DFT results

Calculations on Mg2Rb2SnTe4 in C2/m with mBJ yield a theoretical band gap of 1.55 eV.
With r2SCAN, we obtain for AgCaO2 in P4/mmm (on the lattice of SrAgO2) a density of electronic states g(E) within roughly 0.2 eV on either side of the Fermi level of 0.154 states/eV per atom and an average Fermi velocity of 8.305 10⁵ m/s.
Calculations on Cl3V in R-3c with SCAN (remark: doubtful: it includes the strain energy of another functional's geometry) yield a formation energy from the elements of -1.56 eV/atom. In the lab, Cl3V (BiI3 type, R-3) shows a formation enthalpy of -137 kcal/mol.
Calculations on In2B5N4As3 in Cm with MACE-MPA-0 (machine-learned potential) (remark: without LO-TO splitting) yield a highest Γ-point phonon frequency of 1105 cm⁻¹.
With M11-L, we obtain for Ra2ZnSeO6 in Fm-3m (on the lattice of Ra2ZnTeO6) a density of electronic states g(E) within roughly 0.2 eV on either side of the Fermi level of 0.359 states/eV per atom.
With r2SCAN, we obtain for AuHfMnTi in P4mm (remark: without LO-TO splitting) a highest Γ-point phonon frequency of 299 cm⁻¹.
With AM05, we obtain for Al in R-3m a theoretical band gap of 0.00 eV. Experiment gives Al (phase not stated) a band gap of 0 eV (a metal, no gap).
Calculations on Li2SbTe4Y in P2/m with PBEsol yield a harmonic mean of the directional hole effective masses of 0.205 m₀, a Hill shear modulus of 21.26 GPa, a Young's modulus (Voigt–Reuss–Hill average) of 53.17 GPa, a Poisson's ratio (Voigt–Reuss–Hill average) of 0.251, a longitudinal sound velocity vl (polycrystalline) of 3.393 km s⁻¹ and a speed of sound (shear waves, polycrystal) of 1.957 km s⁻¹.
Calculations on Cd2Hg2Se3Te in Pm (-0.75% biaxial strain in the (100) plane) with PBEsol yield a mean atomic volume of 29.7 Å³/atom.
With r2SCAN, we obtain for BaCaGa4O8 in Imm2 (at 10 GPa) a minimum optical phonon frequency ω_min at the Γ point (imaginary modes negative) of 104.7 cm⁻¹, an orientationally averaged electronic relative permittivity εr,∞ of 3.384 and a mean long-wavelength refractive index of 1.839.
Calculations on Sn5SSe3Te in R3m (-1.5% uniaxial strain along [0001]) with PBEsol yield a mean atomic volume of 26.5 Å³/atom.
Calculations on Zn8Te7S in P3m1 with r2SCAN yield a harmonic mean of the directional hole effective masses of 0.286 m₀, a Γ-point frequency of the computational cell's topmost phonon branch of 274.6 cm⁻¹ and a mixing energy relative to ZnS and ZnTe in the P63mc structure of 23.02 meV/atom.
With r2SCAN, we obtain for In2Ga3As5 in I-4m2 a theoretical Eg (direct) of 0.405 eV. As measured, Ga0.6In0.4As (alloy, F-43m) has a band gap of 0.9 eV (polycrystal, direct, n-type, extrapolated to 0 K, optical absorption).
Calculations on ordered Ti0.5Hf0.5Ir in P4/mmm with SevenNet-l3i5 (machine-learned potential) yield a formation energy from the elements of -0.87 eV/atom.
Calculations on O6RuTaV in P4_2nm with HSE06 (remark: doubtful) yield a theoretical band gap of 1.08 eV.
With LDA, we obtain for Al2Cu in Immm a density of electronic states g(E) within roughly 0.2 eV on either side of the Fermi level of 0.333 states/eV per atom and an average Fermi velocity of 10.84 10⁵ m/s.
With PBEsol, we obtain for PtSe in R3m (+3% biaxial strain in the (0001) plane) a density of electronic states g(E) within roughly 0.2 eV on either side of the Fermi level of 0.491 states/eV per atom, a strain energy of 17.51 meV/atom and a mean in-plane stress (negative in compression) of 4.685 GPa.
With r2SCAN, we obtain for AsInSSe3 in P1 an average electron effective mass of 0.73 m₀.
Calculations on C2GaSnV4 in P-6m2 with PET-OMat-S (machine-learned potential) yield a Hill shear modulus of 101.0 GPa, a Young's modulus (Voigt–Reuss–Hill average) of 248.3 GPa, a C11 of 282.1 GPa, a C12 of 79.15 GPa, a C13 of 95.40 GPa and a C33 of 270.1 GPa.
Calculations on Ge2S3SeSn2 in R3m (+3.38% shear strain between [1-100] and [0001]) with PBE0 (remark: doubtful: it relaxed to a cell whose proportions differ from the given one's by over 8%) yield a strain energy of 1.903 meV/atom and a τ_shear of 0.857 GPa.
With PET-OMAD-S+D3(BJ) (machine-learned potential), we obtain for tetragonal scheelite BiO4V (-3% biaxial strain in the (110) plane) a mean atomic volume of 11.9 Å³/atom. Experiment gives unstrained BiO4V (Pbcn) a volume of 13.44 Å³/atom (diffraction).
Calculations on AlCl6Cs2Li in Fm-3m (+2.25% biaxial strain in the (111) plane) with HSE06+BSE yield an EB of the lowest-lying direct exciton of 0.893 eV and a refractive index at 589 nm including excitonic effects of 1.855.
With r2SCAN, we obtain for Pb2SrHf2O7 in I4/mmm (remark: without LO-TO splitting) a highest Γ-point phonon frequency of 744 cm⁻¹.
Calculations on InSScSe in R3m with r2SCAN yield a theoretical Eg (direct) of 1.354 eV.
With r²SCAN+rVV10, we obtain for MgS2Se3Zn4 in R3m a mean atomic volume of 21.8 Å³/atom.
Calculations on MoReS6Ti in Cm (at 4.5 GPa) with r²SCAN+rVV10 yield a mean atomic volume of 16.7 Å³/atom.
Calculations on IrRu2Si3 in P4/mmm with PET-OMat-S (machine-learned potential) (remark: without LO-TO splitting) yield a highest Γ-point phonon frequency of 379 cm⁻¹.
Calculations on Hg2Mg3S2Te3 in R3m with PET-OMat-S (machine-learned potential) yield a formation energy from the elements of -0.64 eV/atom.
Calculations on Bi2S6Sr in P-31m (-1% uniaxial strain along [1-100]) with SevenNet-l3i5 (machine-learned potential) (remark: without LO-TO splitting) yield a highest Γ-point phonon frequency of 266 cm⁻¹.
Calculations on Ca2AuO2I in R-3m with r2SCAN yield a formation energy from the elements of -2.14 eV/atom.
Calculations on Rh3As2 in P-3m1 with HSE06 yield a formation energy from the elements of -0.51 eV/atom.
With OFR2, we obtain for Pt2SSe5Ta in P3m1 (at 3 GPa) a theoretical band gap of 0.00 eV.